crystal & space group & case & theory & remark & result & expt. \\
\hline
PdLaAs(11$\bar{2}$0) surface & P6$_3$/mmc & 8.7 Å thick & r2SCAN meta-GGA & - & ionisation energy 3.53 eV & - \\
Sn$_4$Ni$_2$Pd & R$\bar{3}$m & neutral Sn-on-Pd antisite (SnPd), 28-atom host supercell & HSE06 hybrid DFT & - & D(E) averaged from about 0.4 eV below to about 0.4 eV above E$_F$ 0.292 states/eV per atom & - \\
AuVTi$_2$ & P4$_2$/mmc & Mn incorporated on the Ti sublattice ($\mathrm{Mn_{Ti}}$), substitution level 1/16 & r2SCAN meta-GGA & - & electron spin polarization in an energy window around E$_F$ 10.32 %; maximum atom-resolved spin moment 3.248 μ_B & - \\
AlZnCoRh & F$\bar{4}$3m & - & SevenNet-l3i5 (machine-learned potential) & - & ΔE$_f$ -0.54 eV per atom & - \\
GaAl3As2Sb2 & Pm & - & DFT (PBEsol) & doubtful & direction-averaged optical dielectric constant 12.39; directionally averaged long-wavelength refractive index 3.520 & - \\
V2Pd3 & I4/mmm & Pt substituting for Pd (next to 4 Pd and 8 V), 1 in 15 & r2SCAN meta-GGA & - & length of lattice vector a 2.696 Å; lattice constant c 19.38 Å; average nearest-neighbor distance at the 12-coordinate dopant site 2.702 Å; change in average atomic volume 0.056 % & - \\
InSe & Cmcm & - & r2SCAN+D3(BJ) & - & computed band-gap energy 0.86 eV & InSe (layered bulk crystal, polytype not specified, R3m): band gap 1.35 eV (optical transmission) \\
ZnCdMg$_2$Se$_4$ & I$\bar{4}$2m & As incorporated on the Se sublattice (AsSe), substitution level 1/16 & DFT (PBEsol) & - & computed energy gap between occupied and unoccupied states 0.000 eV & - \\
Mo$_2$W$_2$Ta & R$\bar{3}$m & - & r2SCAN meta-GGA & - & length of lattice vector a 4.509 Å; lattice constant c 13.76 Å & - \\
ZrGe(010) surface & Cmcm & 20.1 Å thick & HSEsol+SOC & - & work function Φ 3.43 eV & - \\
NiPt$_3$Ca$_2$Si$_4$ & P$\bar{4}$m2 & neutral missing Si atom (VSi) (site 2 of 3), 30-atom host supercell & r2SCAN meta-GGA & - & D(E) averaged from about 0.4 eV below to about 0.4 eV above E$_F$ 0.505 states/eV per atom & - \\
W5S7Se3 & Cm & - & DFT-LDA & doubtful: it includes the strain energy of another functional's geometry & ΔE$_f$ -0.91 eV per atom & - \\